Calculated properties

crystal & space group & case & theory & remark & result & observed \\
\hline
Ge5Si9 & Cm & +2.4% shear strain between [001] and [010] & GFN1-xTB (tight binding) & doubtful: the gap is so narrow that the bands may be inverted & mean electron mass 0.33 m_e & - \\
Sc4InN5 & R-3m & +0.8% biaxial strain in the (0001) plane & PBE & - & energy relative to the unstrained cell 1.970 meV/atom; mean in-plane stress, positive in tension 3.498 GPa & - \\
W3MoRu2 & Amm2, No. 38 & - & SCAN & - & volume 15 Å³/atom & - \\
ScInAlN3 & Cm & Cm order with 29% unlike pairs & r2SCAN+rVV10 & doubtful: it includes the strain energy of another functional's geometry & energy of formation -1.3 eV/atom & - \\
WMo3N4 & P2/m, No. 10 & - & r2SCAN+D3(BJ)-ATM & - & density of states within about 0.2 eV of the Fermi level 0.440 states/eV per atom & - \\
half-Heusler ScNiBi & F-43m & - & PBEsol+U & - & volume 19 Å³/atom & - \\
MgSnN2 & R3m & - & r2SCAN & - & bulk modulus 129 GPa & - \\
PtS & P4_2/mmc, No. 131 & +0.75% (001) biaxial strain & PBEsol & - & energy relative to the unstrained cell 1.021 meV/atom; mean in-plane stress, positive in tension 1.186 GPa & - \\
TaMoO4 & Cmmm, No. 65 & - & MACE-MPA-0 (machine-learned potential) & - & shear modulus (Hill average) 72.30 GPa; Young's modulus (Hill average) 195.3 GPa; Poisson's ratio (Hill average) 0.351; longitudinal speed of sound in a polycrystal 6.444 km/s; transverse speed of sound in a polycrystal 3.090 km/s; elastic Debye temperature 446.2 K & - \\
ZnCd3Te4 & P-43m, No. 215 & - & bond-order (force field) & - & volume 32 Å³/atom & - \\
InBNP & P3m1, No. 156 & - & HSE06 & - & computed band gap 0.7 eV & - \\
AuHO & Aem2 & -0.8% biaxial strain in the (100) plane & PBE+D3(BJ) & - & computed band gap 0.2 eV & - \\
α-Ti & P6_3/mmc, No. 194 & -2.4% (0001) biaxial strain & PBE & - & density of states within about 0.2 eV of the Fermi level 1.075 states/eV per atom; mean Fermi velocity 2.680 10⁵ m/s; energy relative to the unstrained cell 13.45 meV/atom; mean in-plane stress, positive in tension -5.173 GPa & - \\
Ge3Si3N8 & C2, No. 5 & +3% (001) biaxial strain & r2SCAN+D3(BJ) & - & computed band gap 3.0 eV & - \\
Ga2Al3P4As & R3m, No. 160 & - & PBE & - & energy of formation -0.5 eV/atom & - \\
WReSe4 & P-6m2, No. 187 & 3 GPa & LDA & - & density of states within about 0.2 eV of the Fermi level 0.506 states/eV per atom; largest spin moment on one atom 0.000 μB & - \\
fluorite-type SiO2 & - & - & PBE & - & energy relative to the C2/c structure 1232 meV/atom & - \\
LaYAl2O6 & I-42m, No. 121 & - & r2SCAN & - & density 5.979 g/cm³; mean distance to the nearest neighbour 1.998 Å; lattice constant a 5.272 Å; lattice constant c 7.549 Å; mean distance from the Y site to its 12 nearest neighbours 2.652 Å & - \\
MgSn3O4 & P4mm, No. 99 & 1.5 GPa & SCAN & - & computed smallest direct gap 2.124 eV & - \\
Ti2S3Se & - & free-standing 2D crystal & rVV10 & - & energy of formation -1.3 eV/atom & - \\
In2Ga4ScAlS12 & P1, No. 1 & - & MACE-MPA-0 (machine-learned potential) & doubtful: it relaxed to a cell whose proportions differ from the given one's by over 8% & energy of formation -0.7 eV/atom & - \\
SbSeI & Pnma, No. 62 & +0.5% axial strain in the [100] direction & PBE+D3(BJ) & doubtful & hole mass (harmonic mean over directions) 0.641 m_e & - \\
Pd2AgRu & Fm-3m, No. 225 & - & PET-OMat-S (machine-learned potential) & - & lowest optical phonon at the zone centre (negative if imaginary) 123.2 cm⁻¹ & - \\
Mg4SnGe & P4/mmm, No. 123 & - & PBE & - & volume 24 Å³/atom & - \\
B2 RuAl & - & - & rev-vdW-DF2 & - & volume 14 Å³/atom & volume 13.39 Å³/atom (diffraction) \\
Na4LiH5 & I4/mmm, No. 139 & - & PBE & - & elastic constant C13 13.35 GPa; elastic constant C33 46.74 GPa; elastic constant C44 24.50 GPa & - \\
TiCrCN & P4/mmm, No. 123 & - & PBE & not the ground state & net moment 0.6 μB/atom & - \\
MgIn2Si2 & P4mm & - & TPSS & - & density of states within about 0.2 eV of the Fermi level 0.322 states/eV per atom & - \\
Na2LiCo3O6 & C2/m, No. 12 & -1.5% (001) biaxial strain & PBE & - & lattice constant a 12.94 Å; lattice constant b 2.862 Å; lattice constant c 6.130 Å; density 4.961 g/cm³; mean distance to the nearest neighbour 1.997 Å; shortest distance from O to its first shell of neighbours 1.922 Å & - \\
2H-AgGaO2 & P63/mmc & - & HSE06@PBE & - & computed smallest direct gap 3.519 eV & AgGaO2 (Pna21): band gap 2.2 eV (powder) \\
m-ZrO2 & - & - & PBEsol & doubtful: it includes the strain energy of another functional's geometry & energy of formation -3.5 eV/atom & formation enthalpy -1100.6 kJ/mol (monoclinic, 298 K) \\
Ga2TeSe & P-3m1, No. 164 & -1.5% axial strain in the [1-100] direction & MACE-MPA-0+D3(BJ) (machine-learned potential) & without LO-TO splitting & top optical phonon 275 cm-1 & - \\